According to WC, Hg3AgPd3 (C2/m) has a calculated band gap of 0.0 eV.

At the BLYP level, the (010) surface of Fe2Pt3 (Fdd2) (12.9 Å film) (remark: doubtful: the cells may differ in a second way, such as a distortion that only some of them made, so their differences needn't come from the stated change) shows a DOS within ~0.2 eV of E_F of 0.869 states/eV per atom, a spin polarisation near the Fermi level of -57.10 % and a maximum atom-resolved spin moment of 3.206 Bohr magnetons.

According to DFT-r2SCAN, a neutral missing gallium atom in Ga4Ag8Sr (C2/m) (26-atom simulation cell) has an average outward relaxation of the first-neighbor shell around the defect of -0.057 Å and a largest host-atom relaxation distance of 0.170 Å.

According to r²SCAN+rVV10, a two-dimensional (2D) nanosheet of Zr2HfS3Se3 (R3) (2 monolayers) (remark: doubtful) has an ionization energy of 6.2 eV.

In the lab, In0.75Ga0.25P (P63mc) shows a band gap of 1.6 eV (nanostructure, 10 K, photoluminescence assigned to band-to-band emission). At the r²SCAN+rVV10 level, Pb substituting for In (site 2 of 6) in In3GaP4 (R3m) (1 in 18) shows a calculated widest DOS gap near the Fermi level E_F of 0.577 eV and a calculated energy gap between occupied and unoccupied states of 0.000 eV.

According to DFT-HSE06, magnesium on the manganese site (site 1 of 2) in Mn2W (P63/mmc) (1 out of 24) (remark: doubtful: the cells may differ in a second way, such as a distortion that only some of them made, so their differences needn't come from the stated change) has a DOS within ~0.4 eV of E_F of 0.784 states/eV per atom.

According to WC, a neutral Y vacancy in a sheet of YInI6 (32-atom cell) has a cell spin magnetic moment of 3 Bohr magnetons and a maximum atom-resolved spin moment of 0.461 Bohr magnetons.

At the DFT-r2SCAN level, Ga3AlPAs3 (Pmm2) shows a volume per atom of 22 Å³/atom.